First-principles data

crystal, symmetry, system, lab value, theory, result
ordered Hf0.25Zr0.75Bi, Pmmn, "Na_Hf, 1 in 4", -, DFT (PBEsol), lattice parameter a 5.636 Å; b-axis length 11.27 Å; cell parameter along the c axis 6.213 Å; average of the 10 shortest interatomic distances from the doping site 3.227 Å; relative variation of the volume per atom 0.709 %
ST12 Si, -, -, "Si (P43212): a = 5.67, c = 6.79 Å (nanostructure, selected-area electron diffraction); Si (α): density 2.33 g/cm³ (298 K)", hybrid DFT (HSE06), lattice parameter a 5.638 Å; cell parameter along the c axis 6.798 Å; mass density 2.590 g/cc; mean NN distance 2.359 Å; average distance d_avg from Si to the 4 nearest atoms 2.367 Å
Y2Cu3Si, Pmm2, "In substituting for Si, 1 in 4", -, DFT (r2SCAN), lattice parameter a 3.663 Å; b-axis length 4.190 Å; cell parameter along the c axis 7.347 Å; average of the 3 shortest interatomic distances from the doping site 2.547 Å; relative variation of the volume per atom 2.283 %
ordered CdSe0.6Te0.4, I-4m2, "Ag_Cd (site 3 of 3), 1 in 15", -, DFT (r2SCAN), lattice parameter a 4.426 Å; cell parameter along the c axis 31.73 Å; average of the 4 shortest interatomic distances from the doping site 2.706 Å; relative variation of the volume per atom -0.702 %
La2Si2O7, P1, "N_O (site 11 of 14), 1 in 28", -, DFT (r2SCAN), lattice parameter a 6.791 Å; b-axis length 6.960 Å; cell parameter along the c axis 7.023 Å; mean dopant–nearest-neighbour distance 1.692 Å; relative variation of the volume per atom 0.717 %
Ba2SrIn intermetallic, I-4, -, -, DFT (PBEsol), lattice parameter a 14.07 Å; cell parameter along the c axis 7.352 Å; mass density 4.356 g/cc; mean NN distance 3.515 Å; minimum distance between any two atoms 3.496 Å
ZrTaSn2Se8 (zirconium tantalum tin selenide), P2/m, -, -, r2SCAN+D3(BJ), lattice parameter a 9.092 Å; b-axis length 3.720 Å; cell parameter along the c axis 9.148 Å; mass density 6.147 g/cc; mean NN distance 2.645 Å; conventional unit cell angle β 94.82 deg
Au3In4Sn2, P3m1, "Sb substituting for Sn (site 1 of 2), 1 in 8", -, DFT (r2SCAN), lattice parameter a 4.714 Å; cell parameter along the c axis 11.36 Å; average of the 4 shortest interatomic distances from the doping site 2.880 Å; relative variation of the volume per atom 0.195 %
Ba2Pt3 intermetallic, C2/c, -, -, DFT (r2SCAN), lattice parameter a 5.556 Å; b-axis length 10.62 Å; cell parameter along the c axis 8.554 Å
Ag3TaSSe3, R3m, "Pb_Ag, 1 in 12", -, hybrid DFT (HSE06), lattice parameter a 9.068 Å; cell parameter along the c axis 10.91 Å; average of the 4 shortest interatomic distances from the doping site 2.994 Å; relative variation of the volume per atom 2.505 %
KScTl2I6 (potassium scandium thallium iodide), R3, "Te_I (site 1 of 2), 1 in 18", -, DFT (r2SCAN), lattice parameter a 8.482 Å; cell parameter along the c axis 21.69 Å; mean dopant–nearest-neighbour distance 2.865 Å; relative variation of the volume per atom -0.611 %
Ti2RhPtCu2Al2, P-4m2, -, -, DFT (r2SCAN), lattice parameter a 4.291 Å; cell parameter along the c axis 6.104 Å; mass density 8.494 g/cc; mean NN distance 2.625 Å; average distance d_avg from Cu to the 8 nearest atoms 2.633 Å